[B3LYP] InGaAsSb (P3m1), at the lattice parameters of InAlAsSb: theoretical smallest direct gap = 0.532 eV
[r²SCAN] FeB-type TiSi: d_max from Ti to its first coordination shell = 2.756 Å
[LDA] Si5CGe4 (Imm2) (remark: doubtful): θD^el = 523.6 K
[r²SCAN] TaWRu3Co3 (P4mm): cell length a = 3.742 Å, length of lattice vector c = 7.428 Å, theoretical density = 13.49 g/cm3, average nearest-neighbour interatomic distance = 2.587 Å, shortest W–neighbor distance in the first coordination shell = 2.602 Å, d_max from W to its first coordination shell = 2.686 Å
[GGA-PBE] Rb5AuSe3 (P-62m), on the lattice of Rb5AgSe3: average nearest-neighbour interatomic distance = 3.087 Å, mean Au-site bond distance (CN = 3) = 2.644 Å
[GGA-PBEsol] InKH2O2 (C2): min. optical phonon freq. at Γ (imag. as negative) = -49.08 cm⁻¹
[PBE+U] Zn2SiO4 (I-42m): CBM effective mass = 0.36 m_e
[r²SCAN] SrCaSi (Pnma): CBM effective mass = 0.25 m_e
[PET-OMat-S (machine-learned potential)] HfZrWC (P-6m2), -3% uniaxial strain along [0001]: mean atomic volume = 16.2 Å³/atom
[GGA-PBE] NbWMo6 (Pmmm), +3.6% uniaxial strain along [100]: near-Fermi-level density of states (DOS, window half-width ≈ 0.2 eV) = 0.548 states/eV per atom, strain energy per atom = 22.48 meV atom⁻¹, applied uniaxial stress (σ > 0 for tension) = 12.40 GPa
[HSE] SiO2 (P6522), ε = +1.5% along [0001], all other strain components zero: theoretical E_gap = 7.31 eV [expt.: SiO2 (P3221): optical gap = 8.5 eV (the onset of absorption, not the exciton's peak, at 80 K, by optical absorption, on a single crystal)]
[MACE-MPA-0 (machine-learned potential)] GaAl2BN4 (P3m1), under an applied pressure of 12 GPa: mean atomic volume = 9.2 Å³/atom
[PBE+D3(BJ)] ordered HfS0.5Se1.5 (P3m1), -1.5% biaxial strain parallel to (0001): min. optical phonon freq. at Γ (imag. as negative) = 24.27 cm⁻¹
[MACE-MPA-0 (machine-learned potential)] Fe3Co5 (Pmm2), uniaxial [001] strain of +0.75%: strain energy per atom = 0.439 meV atom⁻¹, applied uniaxial stress (σ > 0 for tension) = 1.615 GPa
[r²SCAN] K2SnGeCl6 (Pm), (100) in-plane biaxial strain of +1.5%, no out-of-plane cell relaxation: CBM effective mass = 1.67 m_e
[GGA-PBEsol] PtCuGa6 (P-6m2) (remark: doubtful): near-Fermi-level density of states (DOS, window half-width ≈ 0.2 eV) = 0.408 states/eV per atom
[GGA-PBE] zinc-blende MgSe (F-43m): mean atomic volume = 27.6 Å³/atom
[r²SCAN] La2TiCoS6 (Fm-3m) (remark: doubtful): magnetic moment = 0.10 μB/atom
[GGA-PBE] ordered Ba0.5Sr0.5Al4 (Cmmm): cell length a = 6.386 Å, unit cell dimension b = 11.29 Å, length of lattice vector c = 6.384 Å, theoretical density = 3.180 g/cm3, average nearest-neighbour interatomic distance = 2.837 Å, shortest Sr–neighbor distance in the first coordination shell = 3.458 Å
[GGA-PBE] β-SrSi2, -3% biaxial strain parallel to (110): cell length a = 4.439 Å, length of lattice vector c = 13.42 Å, theoretical density = 3.616 g/cm3, average nearest-neighbour interatomic distance = 2.576 Å, shortest Si–neighbor distance in the first coordination shell = 2.300 Å, d_max from Si to its first coordination shell = 2.457 Å [expt.: SrSi2 (α-ThSi2 type, I41/amd): density = 3.51 g/cm³ (high-pressure high-temperature synthesised form, X-ray diffraction); unstrained SrSi2 (α-ThSi2 type, I41/amd): a = 4.438, c = 13.83 Å]
[GGA-PBE] high-temperature clinoenstatite (MgSiO3) (C2/c), +0.5% uniaxial strain along [100]: cell length a = 10.23 Å, unit cell dimension b = 8.820 Å, length of lattice vector c = 5.369 Å, theoretical density = 2.988 g/cm3, average nearest-neighbour interatomic distance = 1.711 Å, shortest O–neighbor distance in the first coordination shell = 1.608 Å [expt.: unstrained MgSiO3 (enstatite, orthorhombic, Pbca): density = 3.2 g/cm³]
[GGA-PBE] InGaAl2O6 (Cm), uniaxial [100] strain of -3%: theoretical E_gap = 2.56 eV
[GW (G₀W₀@LDA)] BaHfS3 (P3m1): theoretical E_gap = 2.49 eV
[HSE06@PBE] 4H-GeC, initial symmetry P63mc: theoretical E_gap = 2.98 eV
[GGA-PBE] NbZr2O6 (P-3m1), +1% biaxial strain parallel to (11-20): theoretical E_gap = 0.00 eV
[GGA-PBEsol] NaCoCl3 (Cmcm), -0.8% biaxial strain in the (001) plane: cell length a = 3.529 Å, unit cell dimension b = 11.95 Å, length of lattice vector c = 8.983 Å, theoretical density = 3.302 g/cm3, average nearest-neighbour interatomic distance = 2.473 Å, shortest Na–neighbor distance in the first coordination shell = 2.772 Å
[GGA-PBEsol] NiSc (Pm-3m), -3% biaxial strain parallel to (001): mean carrier speed at the Fermi energy = 6.024 10⁵ m/s, mean in-plane stress (negative in compression) = -6.389 GPa
[GGA-PBEsol] CuGaTe2, sheet (remark: doubtful): WF = 5.30 eV
[GGA-PBEsol] Ta3Zr2CrN6 (P3m1): theoretical density = 11.03 g/cm3, average nearest-neighbour interatomic distance = 2.187 Å, cell length a = 2.963 Å, length of lattice vector c = 17.05 Å, mean Zr-site bond distance (CN = 6) = 2.319 Å
[PET-MAD-S 1.6 (machine-learned potential)] Ga3Al2P2Sb3 (Imm2): formation energy per atom = -0.32 eV/atom
[SevenNet-0+D3(BJ) (machine-learned potential)] greenockite (CdS): G_Hill = 13.19 GPa, Hill Young's modulus EH = 36.83 GPa, elastic stiffness c11 = 77.74 GPa, elastic stiffness c12 = 53.76 GPa, elastic stiffness c13 = 45.36 GPa, elastic stiffness c33 = 86.99 GPa [expt.: shear modulus = 15 GPa, Young's modulus = 42 GPa (hexagonal, 293 K, polycrystal average from single-crystal data), C11 = 84.31 GPa (B4 (α-ZnS type), 300 K), C12 = 58.1 GPa (wurtzite, 300 K), C13 = 51 GPa, C33 = 94.8 GPa (wurtzite)]
[GGA-PBEsol] LiInSe2 (P3m1): min. optical phonon freq. at Γ (imag. as negative) = 38.42 cm⁻¹